Calculated properties

CuHg2BSe4 [I-4] by DFT-HSE06 -> calculated band gap 0.72 eV
Cu2Ga2Se3S [C2, #5] by AMSET without the carriers' screening of phonons (r2SCAN's bands fitted to HSE06's, with spin-orbit coupling) -> p-type carrier mobility at 600 K computed with AMSET 29 cm² V⁻¹ s⁻¹, p-type PF_max (AMSET, 600 K) 23.1 μW/(cm K²), Seebeck coefficient calculated with AMSET at 600 K and a hole concentration of 10¹⁹ cm⁻³ 415 uV/K, maximum p-type thermoelectric figure of merit at 600 K (assumed κL) 0.69, hole drift mobility along the second-best axis at T = 600 K from AMSET 26 cm² V⁻¹ s⁻¹, polar optical phonon scattering rate of holes in the pure crystal at 600 K 74.9 per ps
Mo5SiB2 (T2) by DFT-r2SCAN -> volume per atom 12.6 Å³ per atom [expt.: volume = 12.46 Å³/atom (diffraction)]
CuGa3P2Se2 [P-4m2, #115] by r2SCAN+rVV10 -> volume per atom 20.8 Å³ per atom
BiScS3 [Pnma, #62], temperature: 600, bands: hse06, carriers: holes, doping: 19 by strained cells' levels (r2SCAN, without spin-orbit coupling) -> deformation potential constant for holes 1.1 eV
HfGe2O6 [C2/c] by DFT-r2SCAN -> theoretical density 5.53 g/cc, decomposition energy (negative if stable) 63 meV/atom, atomization energy per atom 5.89 eV atom⁻¹
MnAl2O4 (001) surface [Imma, #74] by DFT-r2SCAN -> ionization potential (IP) 6.27 eV
LuTaC2 [R-3m, #166] by DFT-PBEsol -> theoretical density 12.98 g/cc, decomposition energy (negative if stable) -85 meV/atom, N(EF) 0.16 per eV per atom
Ag2CrF8 [P-1, #2] by DFT-r2SCAN -> theoretical density 4.99 g/cc, decomposition energy (negative if stable) 55 meV/atom, atomization energy per atom 3.40 eV atom⁻¹
AuPb3 [Pm-3m] by G0W0@r2SCAN -> hot-electron lifetime at 2 eV (G0W0) 9.9 fs, G0W0 electron inelastic scattering length at 2 eV 9.2 nm, G0W0 electron inelastic scattering length at 5 eV 1.95 nm, inelastic lifetime τ of 2 eV holes in the G0W0 approximation 10.7 fs, inelastic scattering length of holes at 2 eV in the G0W0 approximation 9.7 nm
Ti2MnBe [Fm-3m, #225] by DFT-r2SCAN -> G 71 GPa, Young's modulus of elasticity 187 GPa
antiperovskite La3AlN by r2SCAN, from the optical spectrum -> conduction-electron plasma energy 3.36 eV
Cu5ZnGa4 [P4/mmm] by DFT-r2SCAN -> calculated band gap 0.00 eV
YTaRu2 [Fm-3m, #225] by DFT-r2SCAN -> theoretical density 11.36 g/cc, decomposition energy (negative if stable) 88 meV/atom, atomization energy per atom 6.52 eV atom⁻¹, N(EF) 0.14 per eV per atom
YBi3O6 [R-3, #148] by MPB, on r2SCAN with the gap of HSE06 -> shortest wavelength with anomalous dispersion in a waveguide 732 nm
ZnGa3ON3 [P1, #1] by DFT-r2SCAN -> G 91 GPa, Young's modulus of elasticity 235 GPa
orthorhombic La2Ti2O7 [Cmc2_1, #36] by BSE on r2SCAN -> oxygen K-edge XANES linear dichroic signal 1.95 Mb, energy of the first O K-edge peak below the conduction band minimum (BSE) 0.7 eV
Li3Ca2SbO6 [C2/m, #12] by DD-RSH-CAM with spin-orbit coupling -> calculated band gap 6.93 eV
Ni3(PO4)(P2O7) [P2_1/c, #14] by DFT-HSE06 -> volume per atom 11.7 Å³ per atom
TiSnO4 [Cmmm, #65], gap: HSE06, wavelength: 589, thickness: 500 by an independent-particle absorption spectrum (r2SCAN, shifted to HSE06's gap) -> calculated blueshift of the optical absorption onset from the electronic band gap 0.71 eV, refractive index at a wavelength of 589 nm 2.22, birefringence Δn at 589 nm 0.209
MgCd2S3 [Cmc2_1, #36] by r2SCAN+rVV10 -> volume per atom 24.1 Å³ per atom
Cu2BeGeS4 [I-42m, #121] by r2SCANh -> volume per atom 17.1 Å³ per atom
Hf4GaGe [P4/mcc, #124] by DFT-r2SCAN -> B0 134 GPa
CaV2O6 [C2/m, #12] by Boltzmann equation in r2SCAN+rVV10 -> relative coherence contribution to the lattice thermal conductivity at room temperature (BTE, r2SCAN) 13.30 %, ratio of maximum to minimum directional lattice thermal conductivity at room temperature from the Boltzmann transport equation with the r2SCAN functional 3.40, smallest eigenvalue of the κL tensor at room temperature (r2SCAN-BTE) 1.75 W/(m K), r2SCAN BTE mode-averaged phonon linewidth normalized by frequency at room temperature 4.47 %, average lattice thermal conductivity at room temperature (r2SCAN+rVV10) 3.59 W/(m K)
Li2MgH4 [Cmmm], temperature: 300, mass of: Li, mass: 2.0 by Boltzmann equation in r2SCAN+rVV10, with Li's mass set to 2 -> mean relative phonon linewidth at room temperature (BTE, r2SCAN, one element's mass changed) 8.34 %
Ag2GeTe2Se [Cmc21] by HSE06+D3 -> volume per atom 27.9 Å³ per atom
LiRhBi2 [P-3m1, #164] by Ziman's formula (on r2SCAN's electron-phonon coupling, with PBEsol's spin-orbit correction) -> r2SCAN phonon-limited temperature coefficient of resistivity α at room temperature with any correction for spin-orbit coupling 0.347 % per K
MgZn4O5 [P3m1] by harmonic phonons in HSE06 (as a correction to r2SCAN's) -> rms vibrational amplitude of oxygen along a single axis at 298 K with the HSE06 hybrid functional 0.082 Å, HSE06 oxygen phonon band center 450 1/cm
TaNbO2N2 [C2/m] by r2SCAN, of the electrons alone, at long wavelengths -> birefringence 0.263, refractive index 2.694
MgAl10GeN12 [P-42m] by derived from first-order quasi-harmonic phonons in HSE06 (with r2SCAN's k-mesh correction) -> thermoelastic relaxation strength ΔTE (HSE06, T = 300 K) 2.41 parts per thousand
Hf2Nb2C3 (10-17) surface [R-3m, #166] by DFT-r2SCAN -> work function φ 3.99 eV
SrPb2(BO3)2 [P-3, #147] by DFT-HSE06 -> calculated band gap 4.35 eV